{"formula": "tetragonal MnV2O4", "sg": "I41/a", "xc": "HSE06", "calculated direct band gap [eV]": 2.86}
{"formula": "KNa2HgF8", "sg": "P2/m", "xc": "HSE06", "calculated direct band gap [eV]": 2.65, "calculated band gap in the presence of spin-orbit coupling [eV]": 2.60}
{"formula": "BaV2O5(SeO3)", "sg": "Pnma", "case": "on the r2SCAN structure", "xc": "G₀W₀@PBE", "calculated direct band gap [eV]": 3.51, "lab value": "band gap = 2.13 eV (powder, UV-vis diffuse reflectance)"}
{"formula": "crocoite (PbCrO4)", "case": "with r2SCAN cell and atomic positions", "xc": "evGW0", "calculated direct band gap [eV]": 3.75, "lab value": "band gap = 2.3 eV"}
{"formula": "Na2Ti6O13", "sg": "C2/m", "case": "with r2SCAN cell and atomic positions", "xc": "G₀W₀@PBE", "calculated direct band gap [eV]": 4.71, "lab value": "band gap = 3.5 eV (powder)"}
{"formula": "YCuZnP2", "sg": "P3m1", "xc": "GW (G₀W₀@HSE06)", "calculated direct band gap [eV]": 1.56, "calculated band gap in the presence of spin-orbit coupling [eV]": 0.68, "calculated minimum direct band gap with spin-orbit coupling [eV]": 1.55}
{"formula": "Li2V2SeS3", "sg": "P3m1", "xc": "HSE06", "calculated direct band gap [eV]": 1.21}
{"formula": "NaCeF4", "sg": "I41/amd", "xc": "HSE06", "calculated direct band gap [eV]": 4.61}
{"formula": "rock-salt AgBr", "sg": "Fm-3m", "case": "on the r2SCAN structure", "xc": "G₀W₀@HSE06", "calculated direct band gap [eV]": 4.46, "lab value": "AgBr (phase not stated): smallest direct gap = 4.44 eV (4.2 K, exciton peak plus binding energy, optical absorption)"}
{"formula": "CaZnFe(AsO4)2(O2)", "sg": "P-1", "xc": "HSE06", "calculated direct band gap [eV]": 2.58}
{"formula": "Ba6Ge2N", "sg": "P21/c", "xc": "HSE06", "calculated direct band gap [eV]": 0.91}
{"formula": "MgCd4O5", "sg": "I-4", "xc": "GW (G₀W₀@r²SCAN)", "calculated direct band gap [eV]": 1.81}
{"formula": "Cu3PS4", "sg": "I-42m", "xc": "GW (G₀W₀@r²SCAN)", "calculated direct band gap [eV]": 2.16, "calculated band gap in the presence of spin-orbit coupling [eV]": 2.01, "calculated minimum direct band gap with spin-orbit coupling [eV]": 2.14}
{"formula": "CuAlSeS", "sg": "I212121", "xc": "GW (G₀W₀@r²SCAN)", "calculated direct band gap [eV]": 2.82, "calculated band gap in the presence of spin-orbit coupling [eV]": 2.81, "calculated minimum direct band gap with spin-orbit coupling [eV]": 2.81}
{"formula": "CuMgInTe3", "sg": "Cm", "xc": "GW (G₀W₀@r²SCAN)", "calculated direct band gap [eV]": 1.54, "calculated band gap in the presence of spin-orbit coupling [eV]": 1.42, "calculated minimum direct band gap with spin-orbit coupling [eV]": 1.42}
{"formula": "K2NpSnCl8", "sg": "P2/m", "xc": "HSE06", "calculated direct band gap [eV]": 1.96}
{"formula": "BaBiF6", "sg": "P42/mcm", "xc": "HSE06", "calculated direct band gap [eV]": 1.53, "calculated band gap in the presence of spin-orbit coupling [eV]": 1.53}
{"formula": "Ba3InRh2O9", "sg": "P63/mmc", "xc": "HSE06", "calculated direct band gap [eV]": 0.97}
{"formula": "orthorhombic perovskite LaScO3", "case": "with r2SCAN cell and atomic positions", "xc": "HLE17", "calculated direct band gap [eV]": 3.58, "lab value": "band gap = 6.0 eV (onset of optical conductivity)"}
{"formula": "Ag3VO4", "sg": "C2/c", "case": "with r2SCAN cell and atomic positions", "xc": "G₀W₀@r²SCAN, plus r²SCAN's shift by spin-orbit coupling", "calculated direct band gap [eV]": 2.58}
{"formula": "CuGa3P2Se2", "sg": "P-4m2", "xc": "GW (G₀W₀@r²SCAN)", "calculated direct band gap [eV]": 1.62, "calculated band gap in the presence of spin-orbit coupling [eV]": 1.60, "calculated minimum direct band gap with spin-orbit coupling [eV]": 1.60}
{"formula": "SrYCuSe2S", "sg": "Cmcm", "xc": "GW (G₀W₀@r²SCAN)", "calculated direct band gap [eV]": 2.65, "calculated band gap in the presence of spin-orbit coupling [eV]": 2.33, "calculated minimum direct band gap with spin-orbit coupling [eV]": 2.64}
{"formula": "CuMg2InS4", "sg": "I-42m", "xc": "GW (G₀W₀@r²SCAN)", "calculated direct band gap [eV]": 2.58, "calculated band gap in the presence of spin-orbit coupling [eV]": 2.55, "calculated minimum direct band gap with spin-orbit coupling [eV]": 2.55}
{"formula": "ThNF", "sg": "R-3m", "xc": "GW (G₀W₀@r²SCAN)", "calculated direct band gap [eV]": 3.57, "calculated band gap in the presence of spin-orbit coupling [eV]": 3.55, "calculated minimum direct band gap with spin-orbit coupling [eV]": 3.55, "lab value": "band gap = 3.0 eV (approximate experimental value)"}